DFT results

## calcium carbide (I4/mmm)
BLYP results
a-axis length: 3.959 Å
lattice parameter c: 6.418 Å
measured: a = 3.87, c = 6.37 Å (C11, CaC2 type, form stable below 480 C)

## Heusler Co₂FeSi
BEEF-vdW results
a-axis length: 5.649 Å
measured: a = 5.64 Å (L2_1 Heusler, powder X-ray diffraction)

## cobalt gallate (Imma)
r2SCAN meta-GGA results
a-axis length: 5.771 Å
lattice constant b: 5.925 Å
lattice parameter c: 8.363 Å

## A15 V₃Ir (Pm3̄n)
r2SCAN+rVV10 results
a-axis length: 4.745 Å
measured: a = 4.786 Å (Cr3Si type)

## Dy₄GaSbS₉ (Aea2)
rev-vdW-DF2 results
a-axis length: 13.457 Å
lattice constant b: 13.751 Å
lattice parameter c: 13.980 Å
measured: a = 13.476, b = 13.81, c = 14.011 Å (293 K, diffraction, on the paper's own axes)

## Li3NiCoMnO6 (C2)
r2SCAN+D4 results
a-axis length: 4.940 Å
lattice constant b: 8.525 Å
lattice parameter c: 4.980 Å
angle β between lattice vectors a and c: 109.42 deg

## PbCl2-type stannous chloride
DFT (PBEsol) results
a-axis length: 7.690 Å
lattice constant b: 4.308 Å
lattice parameter c: 9.273 Å
measured: a = 7.793, b = 4.43, c = 9.207 Å (diffraction, on the paper's own axes)

## chalcostibite copper antimony disulfide
r2SCAN+D4 results
a-axis length: 6.047 Å
lattice constant b: 3.773 Å
lattice parameter c: 14.423 Å
measured: a = 6.021, b = 3.802, c = 14.501 Å (orthorhombic chalcostibite, powder XRD, on the paper's own axes)